We ran HSE06 on BaLi2O4Sn (I-42m) and found that its cell volume per atom is 14 A^3/atom. We ran PBEsol on Ga (R-3m) (at 3 GPa) and found that its lowest zone-center optical phonon frequency (negative if imaginary) is 17.85 cm^-1. We ran HSE06 on AlBa2BiO6 (Fm-3m) and found that its cell volume per atom is 13 A^3/atom. When BaZn3 (P4/mmm) is calculated with PBEsol+D3(BJ), the near-Fermi-level density of states (DOS, window half-width ≈ 0.2 eV) is 0.586 states/eV per atom. When Cu3Sn (P6_3/mmc) (+1.5% biaxial strain in the (11-20) plane) is calculated with LDA, the cell volume per atom is 14 A^3/atom. In experiments on unstrained Cu3Sn (Cmcm), the volume is 14.29 Å³/atom (293 K, diffraction). We ran RPA@PBEsol on NbAgCo4 (F-43m) (remark: doubtful: it includes the strain energy of another functional's geometry) and found that its E_f is 0.0 eV atom⁻¹. We ran PBEsol on ordered Cs0.5K0.5Li2As0.5P0.5 (Pmm2) and found that its cell volume per atom is 24 A^3/atom. We ran r²SCAN+D3(BJ) on BiGeSe3 (R-3) and found that its E_f is -0.4 eV atom⁻¹.